First-principles data

| compound | space group | system | expt. | functional | remark | effective mass of electrons [m0] |
|---|---|---|---|---|---|---|
| rock salt lithium chloride | - | at 4.5 GPa | - | RPBE | - | 0.43 |
| bismuth chloride | - | freestanding sheet | - | GGA-PBEsol | - | 0.74 |
| orthorhombic MgPbO2 | Amm2 | -1% biaxial strain in the (010) plane | - | GGA-PBEsol | - | 0.40 |
| monoclinic AgAsBr4 | C2/m | - | - | PBE+D3(BJ) | - | 0.56 |
| monoclinic ZrSi3O8 | C2 | - | - | GGA-PBEsol | - | 0.68 |
| tetragonal LaSiGeTaO8 | I-4m2 | +0.75% biaxial strain in the (100) plane | - | GGA-PBEsol | doubtful | 2.01 |
| orthorhombic Sn3SiO8 | Immm | +2.25% biaxial strain in the (001) plane | - | revPBE | - | 0.20 |
| tetragonal Sr2TiSnO6 | I4/m | on the lattice of Sr2HfSnO6 | - | GGA-PBE | - | 0.51 |
| monoclinic ruthenium tetroxide | C2/c | at 6 GPa | - | vdW-DF-C09 | - | 1.74 |
| WMo3S8 | - | freestanding sheet | - | GLLB-SC | - | 0.40 |
| Sc2Se2Te | - | freestanding sheet, +3.6% biaxial strain in its plane | - | r2SCAN meta-GGA | - | 1.26 |
| orthorhombic MgZn3O4 | Pmm2 | -0.8% uniaxial strain along [100] | - | PBE+U | - | 0.26 |
| ZrSiO4 | F-43m | on the lattice of GeSiO4 | - | GGA-PBE | - | 0.67 |
| CdZn3O4 | I-42m | - | - | GGA-PBE | doubtful: the gap is so narrow that the bands may be inverted | 0.07 |
| monoclinic In8P7As | Cm | - | - | GGA-PBE | - | 0.03 |
| zinc-blende InP | F-43m | - | electron mass 0.079 m_e | PBE+D3(BJ) | - | 0.04 |